First-principles data

Within WC, Fe2P in P4/nmm, #129 is found to have a net magnetic moment of 0.88 μB/atom. Experiment gives Fe2P (P-62m) a saturation moment per atom of 0.98 μB (single crystal, 4.2 K, magnetization along the principal axes).

Within DFT-PBE, AlGa2As2Sb in I-4m2, #119 (biaxially strained by +1% in the (001) plane) (remark: without LO-TO splitting) is found to have a highest zone-center phonon frequency of 339 cm-1.

GaAlNP in P3m1 was studied in DFT-PBEsol, where its formation energy equals -0.41 eV/atom.

Within DFT-PBE, ordered InCl0.5I0.5 in P4/mmm, #123 (remark: without LO-TO splitting) is found to have a highest zone-center phonon frequency of 78 cm-1.

dhcp Al in P63/mmc (+2% biaxial strain in the (0001) plane) was studied in EAM (force field), where its energy relative to the unstrained cell equals 4.259 meV/atom and its mean in-plane stress, positive in tension equals 2.103 GPa.

Within PET-OMat-S (machine-learned potential), SrEuO2 in Pm, #6 is found to have a volume of 17.0 Å³/atom.

Within DFT-r2SCAN, a 2D sheet of TiNbS4 (constrained to the NbWS4 lattice) is found to have a net magnetic moment of 0.17 μB/atom.

AlPdZrHf in F-43m, #216 was studied in PET-OMat-S (machine-learned potential) (remark: without LO-TO splitting), where its highest zone-center phonon frequency equals 237 cm-1.

B3InP4 in P-4m2, #115 was studied in DFT-r2SCAN (remark: doubtful: the gap is so narrow that the bands may be crossed or inverted), where its calculated smallest direct gap equals 0.094 eV.

NiTi2Zr3Sb3 in P6_3/mcm, #193 was studied in DFT-PBE, where its formation energy equals -0.65 eV/atom.

ordered Hf0.5Zr0.5O2 in Pc, #7 (biaxially strained by -4.5% in the (001) plane, cell otherwise fixed) was studied in PET-MAD-S 1.6 (machine-learned potential), where its energy relative to the unstrained cell equals 87.03 meV/atom and its mean in-plane stress, positive in tension equals -30.52 GPa.

Ba3Zr2O7 in I4/mmm was studied in DFT-PBEsol, where its hole mass (harmonic mean over directions) equals 1.348 m_e.

Within DFT (LDA), Al2Te3 in R-3c is found to have a volume of 26.1 Å³/atom.

Within RPBE, W3Ta2 in Fmmm, #69 (-2% uniaxial deformation along [100]) is found to have a density of states within about 0.2 eV of the Fermi level of 0.528 states/eV per atom.

Within DFT-PBE, Ti8Mn2NiCu in P4/mmm is found to have a formation energy of -0.15 eV/atom.

Within GFN1-xTB (tight binding), SnSi5C6 in P3m1, #156 (biaxially strained by -2.4% in the (10-10) plane) is found to have a volume of 11.2 Å³/atom.

Within rVV10, SnSi2O6 in C2 (on the lattice of GeSi2O6) is found to have a hole mass (harmonic mean over directions) of 2.484 m_e.

Within PBE+D3, InGaP2 in P3m1 (remark: doubtful: it includes the strain energy of another functional's geometry) is found to have a formation energy of -0.31 eV/atom.

Within PET-MAD-S 1.6 (machine-learned potential), a 2D sheet of ordered W0.5Mo0.5O3 (both in-plane lattice constants changed by -1.5%) is found to have an energy relative to the unstrained cell of 6.961 meV/atom and a mean in-plane stress, positive in tension of -4.337 N/m.

A sheet of CuTe2Cl (+1.2% biaxial strain in its plane) was studied in WC, where its ionization energy equals 5.07 eV.

Li2LaPb in Fm-3m was studied in DFT (LDA), where its density of states within about 0.2 eV of the Fermi level equals 0.425 states/eV per atom and its mean Fermi velocity equals 5.482 10⁵ m/s.

Cu4GeSiSb4 in Amm2, #38 was studied in DFT-PBE, where its volume equals 21.3 Å³/atom.

Cu2Ba2PSb in P-6m2, #187 (biaxially strained by +3% in the (0001) plane) was studied in PET-OMAD-S (machine-learned potential), where its energy relative to the unstrained cell equals 14.46 meV/atom and its mean in-plane stress, positive in tension equals 3.061 GPa.

WSnO5 in Pmn2_1, #31 (6 GPa) was studied in PET-OMAD-S (machine-learned potential), where its volume equals 13.6 Å³/atom.